Simulation summary

DFT-r2SCAN run on Ca2Rh3P3 [Immm] (remark: metallic, and in good metals electrons carry most of the heat) finished: ratio of bulk to shear moduli (K/G) = 1.93, longitudinal speed of sound = 6.10 km s⁻¹, sound velocity vT (shear mode) = 3.38 km s⁻¹, average sound velocity = 3.76 km s⁻¹, Debye temperature = 437 K, minimum lattice thermal conductivity = 1.1 W/mK
DFT-r2SCAN run on monoclinic CuGe2P3 [#9] finished: ratio of bulk to shear moduli (K/G) = 1.52, longitudinal speed of sound = 6.23 km s⁻¹, sound velocity vT (shear mode) = 3.68 km s⁻¹, average sound velocity = 4.08 km s⁻¹, Debye temperature = 454 K, minimum lattice thermal conductivity = 1.1 W/mK; vs measured: CuGe2P3 (alloy, F-43m): Debye temperature = 429 K (from elastic constants, quoted from the elastic-constant study of Tu Hailing et al.)
r2SCAN+rVV10 run on BaCa3S4 [P63/mmc] finished: ratio of bulk to shear moduli (K/G) = 1.55, longitudinal speed of sound = 5.77 km s⁻¹, sound velocity vT (shear mode) = 3.40 km s⁻¹, average sound velocity = 3.77 km s⁻¹, Debye temperature = 384 K, minimum lattice thermal conductivity = 0.82 W/mK
r2SCAN+U run on Fe2OF3 [Amm2] finished: ratio of bulk to shear moduli (K/G) = 2.86, longitudinal speed of sound = 6.67 km s⁻¹, sound velocity vT (shear mode) = 3.26 km s⁻¹, average sound velocity = 3.66 km s⁻¹, Debye temperature = 482 K, minimum lattice thermal conductivity = 1.4 W/mK
DFT-r2SCAN run on orthorhombic TaAlMg2N4 [#31] finished: ratio of bulk to shear moduli (K/G) = 2.10, longitudinal speed of sound = 6.85 km s⁻¹, sound velocity vT (shear mode) = 3.70 km s⁻¹, average sound velocity = 4.13 km s⁻¹, Debye temperature = 532 K, minimum lattice thermal conductivity = 1.5 W/mK
r2SCAN+rVV10 run on monoclinic MgIBr [#12] finished: ratio of bulk to shear moduli (K/G) = 1.88, longitudinal speed of sound = 2.79 km s⁻¹, sound velocity vT (shear mode) = 1.56 km s⁻¹, average sound velocity = 1.73 km s⁻¹, Debye temperature = 165 K, minimum lattice thermal conductivity = 0.34 W/mK
DFT-r2SCAN run on RhPt3Ge4 [Pm] (remark: metallic, and in good metals electrons carry most of the heat) finished: ratio of bulk to shear moduli (K/G) = 2.38, longitudinal speed of sound = 4.55 km s⁻¹, sound velocity vT (shear mode) = 2.36 km s⁻¹, average sound velocity = 2.64 km s⁻¹, Debye temperature = 312 K, minimum lattice thermal conductivity = 0.81 W/mK
DFT-r2SCAN run on SrMg2AuZn [I4mm] (remark: metallic, and in good metals electrons carry most of the heat) finished: ratio of bulk to shear moduli (K/G) = 2.38, longitudinal speed of sound = 3.65 km s⁻¹, sound velocity vT (shear mode) = 1.89 km s⁻¹, average sound velocity = 2.12 km s⁻¹, Debye temperature = 219 K, minimum lattice thermal conductivity = 0.50 W/mK
DFT-r2SCAN run on Y2NbPd9 [P4/mmm] (remark: metallic, and in good metals electrons carry most of the heat) finished: ratio of bulk to shear moduli (K/G) = 2.10, longitudinal speed of sound = 5.00 km s⁻¹, sound velocity vT (shear mode) = 2.70 km s⁻¹, average sound velocity = 3.01 km s⁻¹, Debye temperature = 352 K, minimum lattice thermal conductivity = 0.89 W/mK
DFT-r2SCAN run on tetragonal Pd5HfGe [#123] (remark: metallic, and in good metals electrons carry most of the heat) finished: ratio of bulk to shear moduli (K/G) = 2.61, longitudinal speed of sound = 4.79 km s⁻¹, sound velocity vT (shear mode) = 2.41 km s⁻¹, average sound velocity = 2.71 km s⁻¹, Debye temperature = 320 K, minimum lattice thermal conductivity = 0.84 W/mK
r2SCAN+rVV10 run on triclinic BaAs2F12 [#1] finished: ratio of bulk to shear moduli (K/G) = 2.59, longitudinal speed of sound = 2.70 km s⁻¹, sound velocity vT (shear mode) = 1.36 km s⁻¹, average sound velocity = 1.53 km s⁻¹, Debye temperature = 188 K, minimum lattice thermal conductivity = 0.52 W/mK
DFT-r2SCAN run on monoclinic V2SnO6 [#12] finished: ratio of bulk to shear moduli (K/G) = 2.18, longitudinal speed of sound = 7.52 km s⁻¹, sound velocity vT (shear mode) = 4.01 km s⁻¹, average sound velocity = 4.48 km s⁻¹, Debye temperature = 597 K, minimum lattice thermal conductivity = 1.7 W/mK
DFT-r2SCAN run on MgRhZn [Amm2] (remark: metallic, and in good metals electrons carry most of the heat) finished: ratio of bulk to shear moduli (K/G) = 2.08, longitudinal speed of sound = 5.22 km s⁻¹, sound velocity vT (shear mode) = 2.83 km s⁻¹, average sound velocity = 3.16 km s⁻¹, Debye temperature = 385 K, minimum lattice thermal conductivity = 1.0 W/mK
DFT-r2SCAN run on tetragonal Al4RuCaSi2 [#123] (remark: metallic, and in good metals electrons carry most of the heat) finished: ratio of bulk to shear moduli (K/G) = 1.72, longitudinal speed of sound = 6.97 km s⁻¹, sound velocity vT (shear mode) = 3.99 km s⁻¹, average sound velocity = 4.43 km s⁻¹, Debye temperature = 505 K, minimum lattice thermal conductivity = 1.2 W/mK
r2SCAN+U run on monazite-type CePO4 finished: ratio of bulk to shear moduli (K/G) = 2.15, longitudinal speed of sound = 6.11 km s⁻¹, sound velocity vT (shear mode) = 3.27 km s⁻¹, average sound velocity = 3.66 km s⁻¹, Debye temperature = 468 K, minimum lattice thermal conductivity = 1.3 W/mK
r2SCAN+U run on Fe2P2O7 [P21/c] finished: ratio of bulk to shear moduli (K/G) = 1.95, longitudinal speed of sound = 6.70 km s⁻¹, sound velocity vT (shear mode) = 3.70 km s⁻¹, average sound velocity = 4.12 km s⁻¹, Debye temperature = 550 K, minimum lattice thermal conductivity = 1.6 W/mK
DFT-r2SCAN run on monoclinic Pd2MgCa2 [#15] (remark: metallic, and in good metals electrons carry most of the heat) finished: ratio of bulk to shear moduli (K/G) = 2.38, longitudinal speed of sound = 4.34 km s⁻¹, sound velocity vT (shear mode) = 2.25 km s⁻¹, average sound velocity = 2.52 km s⁻¹, Debye temperature = 265 K, minimum lattice thermal conductivity = 0.61 W/mK
DFT-r2SCAN run on monoclinic Mn2Ba2As2O [#12] finished: ratio of bulk to shear moduli (K/G) = 1.62, longitudinal speed of sound = 4.18 km s⁻¹, sound velocity vT (shear mode) = 2.43 km s⁻¹, average sound velocity = 2.70 km s⁻¹, Debye temperature = 282 K, minimum lattice thermal conductivity = 0.62 W/mK
DFT-r2SCAN run on orthorhombic Rh5Ta3 [#65] (remark: metallic, and in good metals electrons carry most of the heat) finished: ratio of bulk to shear moduli (K/G) = 2.70, longitudinal speed of sound = 5.19 km s⁻¹, sound velocity vT (shear mode) = 2.59 km s⁻¹, average sound velocity = 2.90 km s⁻¹, Debye temperature = 349 K, minimum lattice thermal conductivity = 0.94 W/mK
DFT-r2SCAN run on orthorhombic IrNiCoTa [#47] (remark: metallic, and in good metals electrons carry most of the heat) finished: ratio of bulk to shear moduli (K/G) = 1.85, longitudinal speed of sound = 5.43 km s⁻¹, sound velocity vT (shear mode) = 3.04 km s⁻¹, average sound velocity = 3.38 km s⁻¹, Debye temperature = 428 K, minimum lattice thermal conductivity = 1.2 W/mK
DFT-r2SCAN run on orthorhombic AgCs2F4 [#64] finished: ratio of bulk to shear moduli (K/G) = 2.60, longitudinal speed of sound = 3.05 km s⁻¹, sound velocity vT (shear mode) = 1.53 km s⁻¹, average sound velocity = 1.72 km s⁻¹, Debye temperature = 185 K, minimum lattice thermal conductivity = 0.44 W/mK
DFT-r2SCAN run on tetragonal Ga2AuHf [#123] (remark: metallic, and in good metals electrons carry most of the heat) finished: ratio of bulk to shear moduli (K/G) = 2.55, longitudinal speed of sound = 4.02 km s⁻¹, sound velocity vT (shear mode) = 2.04 km s⁻¹, average sound velocity = 2.29 km s⁻¹, Debye temperature = 264 K, minimum lattice thermal conductivity = 0.68 W/mK
DFT-r2SCAN run on SrCo2GeN [Cmcm] (remark: metallic, and in good metals electrons carry most of the heat) finished: ratio of bulk to shear moduli (K/G) = 1.51, longitudinal speed of sound = 5.54 km s⁻¹, sound velocity vT (shear mode) = 3.28 km s⁻¹, average sound velocity = 3.64 km s⁻¹, Debye temperature = 442 K, minimum lattice thermal conductivity = 1.1 W/mK
DFT-r2SCAN run on triclinic TiMgBi2O6 [#1] finished: ratio of bulk to shear moduli (K/G) = 1.69, longitudinal speed of sound = 3.90 km s⁻¹, sound velocity vT (shear mode) = 2.24 km s⁻¹, average sound velocity = 2.49 km s⁻¹, Debye temperature = 310 K, minimum lattice thermal conductivity = 0.82 W/mK